Nb₂CO₇ [Amm2, orthorhombic] by r2SCAN → volume 13.8 Å³ per atom
AgCu2S2 [P-421m] by PBEsol → volume 16.2 Å³ per atom
Li₅BCH₂ [P6̄m2, hexagonal] by r2SCAN → cohesive energy 3.24 eV/atom, states at Fermi level 0.11 per eV per atom
ThReN₃ [R3̄c, rhombohedral] by r2SCAN+rVV10 → magnetic moment 0.00 μB per atom
SbSCl [C2/m] by r2SCAN+D4 with independent particles and HSE06's gap → spread of the onset of absorption between polarisations 0.19 eV
LuIrB₂ [Pnma, orthorhombic] by r2SCAN → density 13.44 g/cm³, energy above competing phases -64 meV/atom, cohesive energy 6.80 eV/atom, states at Fermi level 0.12 per eV per atom
La2AlO3N [I4mm] by r2SCAN → formation energy -3.05 eV per atom
CsLi₂YF₆ [Fm3̄m, cubic] by HSE06 → computed band gap 5.31 eV
Li₃B₂C₄ [P6̄m2, hexagonal] by r2SCAN → magnetic moment 0.00 μB per atom
ordered CuAs₁.₅P₀.₅ [Pc, monoclinic] by r2SCAN → density 5.69 g/cm³, energy above competing phases 33 meV/atom, cohesive energy 3.33 eV/atom
ScBe₄B [P6/mmm, hexagonal] by r2SCAN → share of sunlight that a flat surface absorbs 44 %, plasmonic quality −ε1/ε2 at 250 nm 0.17, reflectance at 250 nm 46 %, transmittance of daylight through a film 10 nm thick 18 %
potassium hexahydridoplatinate(IV) (K₂PtH₆) [Fm3̄m, cubic] by r2SCAN → volume 14.8 Å³ per atom
lithium aluminum tetrafluoride (LiAlF₄) [Imm2, orthorhombic] by r2SCAN → density 1.91 g/cm³, cohesive energy 5.00 eV/atom
3R beta-CuSCN [R3m] by r2SCAN+D4 (remark: without LO-TO splitting) → highest zone-center phonon 2203 cm⁻¹; vs measured: highest zone-centre phonon 2173 cm⁻¹ (3-layer polytype, powder, Raman)
KCdSb [P6₃/mmc, hexagonal] by r2SCAN → volume 34.6 Å³ per atom
Na2ZnGeSe4 [I-42m] by PET-MAD, Reuss's bound at 300 K (on a structure that the potential relaxed and DFT didn't) → Reuss bulk modulus at 300 K by a learned potential 25 GPa